{"formula": "Ho5S7", "sg": "C2/m, no. 12", "case": "(101) slab", "xc": "r²SCAN", "work function [eV]": 3.87}
{"formula": "Hf4GaC2", "sg": "Cmcm, no. 63", "xc": "r²SCAN", "formation energy [eV/atom]": -0.83}
{"formula": "beta-USi2", "sg": "P6/mmm, no. 191", "xc": "r²SCAN", "volume [Å³/atom]": 18.6, "lab value": "volume 20.08 Å³/atom (diffraction)"}
{"formula": "PuIn2Bi", "sg": "P4/mmm", "xc": "r²SCAN", "magnetic moment [μB/atom]": 0.00}
{"formula": "shirokshinite (KNaMg2Si4O10F2)", "xc": "strained cells' stresses (r2SCAN)", "longitudinal modulus, as AMSET was given it [GPa]": 113}
{"formula": "Ba2Sr3Pd", "sg": "Cmcm, no. 63", "xc": "r²SCAN", "formation energy [eV/atom]": -0.21}
{"formula": "Ca2TaMoO6", "sg": "P21/m, no. 11", "xc": "r2SCAN+U", "free path beyond which half of the heat is carried at 300 K by the Boltzmann equation in r2SCAN+U [nm]": 28.9, "share of the heat-carrying phonons' scattering that is by four-phonon collisions at 300 K by the Boltzmann equation in r2SCAN+U [%]": 8.0, "share of the lattice thermal conductivity in r2SCAN+U at 300 K that is left in grains of 50 nm [%]": 63.7}
{"formula": "NbTcAl", "sg": "P4/nmm", "xc": "r²SCAN", "product of λ and the phonons' mean square energy in r2SCAN [meV²]": 125, "logarithmic mean energy of the phonons that couple in r2SCAN [meV]": 21.7}
{"formula": "YNiAl4", "sg": "Cmcm", "xc": "GGA-PBEsol", "shear modulus [GPa]": 63, "Young's modulus [GPa]": 156}
{"formula": "Al2Si2O7", "sg": "C2/c, no. 15", "case": "gap: G0W0, wavelength: 308, thickness: 500", "xc": "G₀W₀@r2SCAN", "calculated band gap by G0W0 to which the spectrum is moved [eV]": 8.85}
{"formula": "Th2Cu2Sn", "sg": "Cmmm", "case": "(010) surface", "xc": "r²SCAN", "surface energy [J/m2]": 1.21}
{"formula": "Sc2GeAs", "sg": "Cmcm, no. 63", "xc": "r2SCAN, from the Fermi surface", "mean plasma frequency [eV]": 2.91}
{"formula": "MgCdSi2P4", "sg": "I-4, no. 82", "case": "temperature: 300", "xc": "Boltzmann equation in the hybrid HSE06", "mean lattice thermal conductivity at 300 K by the Boltzmann equation in HSE06 [W/(m K)]": 14.18, "lattice thermal conductivity in its worst direction at 300 K by the Boltzmann equation in HSE06 [W/(m K)]": 13.07, "ratio of the best direction's lattice thermal conductivity to the worst's at 300 K by the Boltzmann equation in HSE06": 1.13, "mean width of the phonons, as a share of their frequency, at 300 K by the Boltzmann equation in HSE06 [%]": 0.73, "share of the lattice thermal conductivity that is tunnelling between modes at 300 K by the Boltzmann equation in HSE06 [%]": 0.72}
{"formula": "Sc5SiSe5", "sg": "C2/m, no. 12", "xc": "r²SCAN", "least plasma energy over polarisations [eV]": 2.55, "ratio of the second-greatest to the greatest of the three principal plasma energies": 0.91, "share of sunlight that a flat surface absorbs [%]": 66, "transmittance of daylight through a film 200 nm thick [%]": 0.00, "plasmonic quality −ε1/ε2 at 555 nm": 0.00, "reflectance at 555 nm [%]": 32}
{"formula": "LiCaBi", "sg": "Pnma, no. 62", "xc": "HSE", "calculated band gap [eV]": 1.09}
{"formula": "NaCa2LaF8", "sg": "I4/mmm, no. 139", "case": "(111) slab", "xc": "r²SCAN", "surface energy [J/m2]": 0.58}
{"formula": "Ti2VO5", "sg": "C2/c, no. 15", "xc": "r2SCAN+U with independent particles and r2SCAN+U's gap", "spread of the onset of absorption between polarisations [eV]": 0.13, "electronic permittivity by independent particles": 10.30, "absorption coefficient at 589 nm [per μm]": 14.75, "limiting solar efficiency of a film 30 nm thick [%]": 9.5}
{"formula": "Rh4ZnSi2", "sg": "C2/m", "xc": "r²SCAN", "formation energy [eV/atom]": -0.56}
{"formula": "Ni2In3", "sg": "P-3m1, no. 164", "xc": "G₀W₀@r2SCAN", "lifetime of electrons at 2 eV by G0W0 [fs]": 11.2, "inelastic mean free path of electrons at 2 eV by G0W0 [nm]": 10.8, "inelastic mean free path of electrons at 5 eV by G0W0 [nm]": 3.9, "lifetime of holes at 2 eV by G0W0 [fs]": 5.2, "inelastic mean free path of holes at 2 eV by G0W0 [nm]": 0.6}
{"formula": "Mg2CdZnSe4", "sg": "I-42m, no. 121", "xc": "G₀W₀@r2SCAN, before the exciton", "calculated band gap by G0W0, before the exciton [eV]": 3.30}
{"formula": "TlLa4Te3", "sg": "Pm-3m", "case": "(100) surface", "xc": "r2SCAN+rVV10", "surface energy [J/m2]": 0.65}
{"formula": "double perovskite Sr2ScSbO6", "sg": "P21/c, no. 14", "xc": "Boltzmann equation in r2SCAN", "share of the lattice thermal conductivity that is tunnelling between modes at 300 K by the Boltzmann equation in r2SCAN [%]": 14.99, "ratio of the best direction's lattice thermal conductivity to the worst's at 300 K by the Boltzmann equation in r2SCAN": 1.20, "lattice thermal conductivity in r2SCAN at 300 K in the worst direction [W/(m K)]": 3.16, "mean width of the phonons, as a share of their frequency, at 300 K by the Boltzmann equation in r2SCAN [%]": 2.49, "mean lattice thermal conductivity at 300 K by the Boltzmann equation in r2SCAN [W/(m K)]": 3.41}
{"formula": "Be2PN3", "sg": "Cmc21", "xc": "r2SCAN, of the electrons alone, at long wavelengths", "birefringence": 0.050, "refractive index": 2.084}
{"formula": "Hf5Sn2", "sg": "Cmcm", "xc": "r²SCAN", "width of the hyperbolic range of photon energy [eV]": 0.00, "chroma C*": 3, "lightness L*": 77, "redness a*": -1, "yellowness b*": 3, "least plasma energy over polarisations [eV]": 1.49}